1. BaSrTi2O6 [Amm2]: HSE06 hybrid DFT calculated Eg^dir 3.789 eV [experiment: BaSrTi2O6 (alloy, Pm-3m): smallest direct gap = 3.96 eV (film, optical transmittance)]
2. Nb1 Ta2 [#164]: DFT (PBEsol) average volume per atom 18 Å³/atom
3. In1 N5 Sc4 [#166], +0.75% axial strain in the [11-20] direction: DFT (PBEsol) (remark: doubtful) me* 0.36 m_e
4. tin nitride [#220]: DFT (PBEsol) ρ_calc 6.688 g/cm³, average distance from each atom to its closest neighbor 2.058 Å, lattice parameter a 7.425 Å, average distance from the Sn site to its 4 nearest neighbors 2.058 Å [experiment: Sn3N4 (γ, spinel, Fd-3m): density = 7.42 g/cm³]
5. Zr2SSe3 [C2]: DFT (PBEsol) formation energy per atom -1.0 eV atom⁻¹
6. N4 Nb1 Ti2 V1 [#12]: GFN1-xTB (tight binding) lowest Γ-point phonon frequency excluding acoustic modes (imaginary reported as negative) -65.13 cm⁻¹
7. rock-salt hafnium carbide: DFT (PBEsol) lattice parameter a 4.609 Å, ρ_calc 12.92 g/cm³, average distance from each atom to its closest neighbor 2.305 Å [experiment: a = 4.636 Å (X-ray diffraction), density = 12.7 g/cm³ (cubic)]
8. rhombohedral bismuth, biaxial ε∥ = -0.75%, (0001) plane: DFT (PBEsol) (remark: without LO-TO splitting) highest phonon wavenumber at q = 0 (without LO–TO splitting) 100 cm⁻¹ [experiment: unstrained Bi (rhombohedral, R-3m): highest zone-centre phonon = 100 cm⁻¹ (inelastic neutron scattering)]
9. Al2 C1 N1 Zr4 [#164]: PET-OMat-S (machine-learned potential) bulk modulus B0 123 GPa
10. lithium gallium telluride [#160]: DFT-LDA calculated band gap 0.0 eV [experiment: LiGaTe2 (chalcopyrite, I-42d): band gap = 2.31 eV]
11. Cr3 Ir1 [#223], +1.6% axial strain in the [110] direction: r2SCAN meta-GGA average volume per atom 12 Å³/atom [experiment: unstrained Cr3 Ir1 (Pm-3n): volume = 12.71 Å³/atom (diffraction)]
12. Au3Ag3Ga2 [P-6m2], on the lattice of Au3Ag3Sn2: PW91 DOS within ~0.2 eV of EF 0.411 states/eV per atom